Calculated properties

## Mg2Sc2Nb (I4/mmm, tetragonal)
PET-MAD-S 1.6 (machine-learned potential) results
remark: without LO-TO splitting
highest Γ-point phonon frequency: 239 cm⁻¹

## Pb2Mg6Se7S (Cm)
MACE-MPA-0 (machine-learned potential) results
remark: without LO-TO splitting
highest Γ-point phonon frequency: 262 cm⁻¹

## Mg2ScTaO6 (R3)
MACE-MPA-0 (machine-learned potential) results
remark: without LO-TO splitting
highest Γ-point phonon frequency: 758 cm⁻¹

## Y6WSe12 (R-3, rhombohedral)
PET-OMAD-S (machine-learned potential) results
remark: without LO-TO splitting
highest Γ-point phonon frequency: 239 cm⁻¹

## NaBrF6 (R-3m, rhombohedral)
AM05 results
remark: without LO-TO splitting
highest Γ-point phonon frequency: 547 cm⁻¹

## Pb3Si3N8 (P-6)
GAM results
remark: without LO-TO splitting
highest Γ-point phonon frequency: 868 cm⁻¹

## Ba2HfSnS6 (Pmn21, orthorhombic)
SevenNet-l3i5 (machine-learned potential) results
remark: without LO-TO splitting
highest Γ-point phonon frequency: 343 cm⁻¹

## Ba2SnTe3 (C2/c, monoclinic)
MACE-MPA-0 (machine-learned potential) results
remark: without LO-TO splitting
highest Γ-point phonon frequency: 110 cm⁻¹

## rock salt vanadium nitride (Fm-3m, cubic), same cell size and shape as TiN
DFT (PBEsol) results
remark: without LO-TO splitting
highest Γ-point phonon frequency: 256 cm⁻¹

## Hf3CoO (Cmcm)
PET-OMat-S (machine-learned potential) results
remark: without LO-TO splitting
highest Γ-point phonon frequency: 407 cm⁻¹

## Al5Sn2 (C2/m, monoclinic)
PET-OMAD-S (machine-learned potential) results
remark: without LO-TO splitting
highest Γ-point phonon frequency: 277 cm⁻¹

## L12 titanium trialuminide (Pm-3m, cubic), uniaxial strain ε = -2% along [110]
r2SCAN meta-GGA results
remark: without LO-TO splitting
highest Γ-point phonon frequency: 377 cm⁻¹

## L10 CoPt (P4/mmm)
r2SCAN meta-GGA results
remark: without LO-TO splitting
highest Γ-point phonon frequency: 209 cm⁻¹

## CsCl-type AgLi (Pm-3m, cubic)
AM05 results
remark: without LO-TO splitting
highest Γ-point phonon frequency: 341 cm⁻¹

## InScTl2Se4 (P2/m, monoclinic)
PET-OMat-S (machine-learned potential) results
remark: without LO-TO splitting
highest Γ-point phonon frequency: 224 cm⁻¹

## Mo3MnIr4 (Cmmm, orthorhombic)
PET-OMat-S (machine-learned potential) results
remark: without LO-TO splitting
highest Γ-point phonon frequency: 212 cm⁻¹

## Al6Sn5 (R-3c)
DFT (PBEsol) results
remark: without LO-TO splitting
highest Γ-point phonon frequency: 310 cm⁻¹

## Ti2Ir4Ni2B (I4/mmm, tetragonal)
r2SCAN meta-GGA results
remark: without LO-TO splitting
highest Γ-point phonon frequency: 717 cm⁻¹

## MgZrS2 (P63/mmc, hexagonal)
SOGGA11 results
remark: without LO-TO splitting
highest Γ-point phonon frequency: 403 cm⁻¹

## LuNb2Al4 (I4/mmm)
r2SCAN meta-GGA results
remark: without LO-TO splitting
highest Γ-point phonon frequency: 400 cm⁻¹

## V2Se3 (C2/m, monoclinic)
rVV10 results
remark: without LO-TO splitting
highest Γ-point phonon frequency: 334 cm⁻¹

## MoPtCo (Cmmm, orthorhombic)
SevenNet-l3i5 (machine-learned potential) results
remark: without LO-TO splitting
highest Γ-point phonon frequency: 217 cm⁻¹

## delafossite copper indium oxide (R-3m, rhombohedral), -1.5% strain along the [1-100] axis, no transverse cell relaxation
DFT (PBEsol) results
remark: without LO-TO splitting
highest Γ-point phonon frequency: 667 cm⁻¹
experimental value: unstrained CuInO2 (3-layer polytype, R-3m): highest zone-centre phonon 678 cm⁻¹ (powder, Raman)

## RuCu3Ni5 (I-4m2)
PET-OMat-S (machine-learned potential) results
remark: without LO-TO splitting
highest Γ-point phonon frequency: 289 cm⁻¹

## MnZn3Te2Se2 (Cmm2, orthorhombic)
SevenNet-l3i5 (machine-learned potential) results
remark: not the ground state; without LO-TO splitting
highest Γ-point phonon frequency: 210 cm⁻¹

## Cu2CaSiSSe3 (Cm, monoclinic)
DFT (PBEsol) results
remark: without LO-TO splitting
highest Γ-point phonon frequency: 488 cm⁻¹

## CdSnSeTe (P3m1, trigonal)
rVV10 results
remark: without LO-TO splitting
highest Γ-point phonon frequency: 174 cm⁻¹

## ErAlH6 (R-3m)
SevenNet-l3i5 (machine-learned potential) results
remark: without LO-TO splitting
highest Γ-point phonon frequency: 1772 cm⁻¹

## BeHg6Te7 (R3, rhombohedral)
r2SCAN meta-GGA results
remark: without LO-TO splitting
highest Γ-point phonon frequency: 394 cm⁻¹

## Zr2Ni3 (Cmce, orthorhombic)
DFT (PBEsol) results
remark: without LO-TO splitting
highest Γ-point phonon frequency: 364 cm⁻¹

## C24H15BiF6O8S8 (P-1, triclinic)
SevenNet-l3i5+D3(BJ) (machine-learned potential) results
remark: without LO-TO splitting
highest Γ-point phonon frequency: 3171 cm⁻¹

## Ta2Ni3 (P4/nmm, tetragonal)
DFT (PBEsol) results
remark: without LO-TO splitting
highest Γ-point phonon frequency: 250 cm⁻¹